AlBP2 (P-4m2) (-2.25% biaxial strain in the (110) plane) was studied in PBE0@PBE, where its computed Eg equals 1.7 eV.

Experimentally, CdCl2 (R-3m) at ambient pressure has a band gap of 6.4 eV (single crystal, near-normal-incidence reflectance). CdCl2 (R-3m) (at 1.5 GPa) was studied in HSE06@PBE, where its computed Eg equals 4.7 eV.